| crystal | symmetry | case | theory | remark | result | lab value |
|---|---|---|---|---|---|---|
| CsY5S8 | C2/m | - | DFT-r2SCAN | - | mass density 3.601 g/cc; mean nearest-neighbor separation 2.756 Å; unit-cell parameter a 20.40 Å; unit-cell parameter b 4.000 Å; lattice parameter c 9.721 Å; conventional unit cell angle β 104.2 degrees | - |
| rock-salt InAs | Fm-3m | - | r2SCAN+rVV10 | - | density of states within about 0.2 eV of the Fermi energy 0.535 states/eV per atom; mean carrier speed at the Fermi energy 8.069 10⁵ m/s | - |
| orthorhombic antiperovskite Sr3SiO | - | sheared by +4.5% between the [010] and [001] axes | DFT-HSE06 | - | calculated smallest direct gap 0.837 eV | unstrained Sr3SiO (Pnma): band gap = 0.84 eV (powder, diffuse reflectance) |
| RbMnVF6 | P312 | - | DFT-r2SCAN | - | mass density 3.284 g/cc; mean nearest-neighbor separation 2.066 Å; unit-cell parameter a 5.480 Å; lattice parameter c 5.938 Å; average Rb-site bond length (6 nearest neighbors) 2.801 Å | - |
| ScIn3S6 | R32 | R32 order with 50% unlike pairs | TM | doubtful | direction-averaged hole mass mh (harmonic mean) 0.904 mₑ | - |
| Co2PtPd | P4/mmm | NSP calculation | DFT-PBEsol | - | density of states within about 0.4 eV of the Fermi energy 2.197 states/eV per atom | - |
| Li2MnGeSe4 | I-42m | spin spiral with a rotation angle of 120° | PBEsol+U | - | total magnetic moment per atom 0.00 μ_B/atom | - |
| In4Ga2Sb3As3 | P-4m2 | - | PET-MAD-S 1.6 (machine-learned potential) | - | lowest optical phonon frequency at Γ (imaginary shown as negative) 35.56 1/cm | - |
| Fe3Mn2PdNi6 | Pmm2 | - | TM | - | calculated Eg 0.00 eV | - |
| PtZn8 | I4/mmm | - | MVS | - | density of states within about 0.2 eV of the Fermi energy 0.218 states/eV per atom | - |
| wurtzite BeSe | P63mc | - | WC | - | calculated Eg 3.12 eV | BeSe (F-43m): band gap = 4.2 eV |
| V2GaCl6 | C2/m | - | rev-vdW-DF2 | - | maximum local spin moment 2.301 Bohr magnetons | - |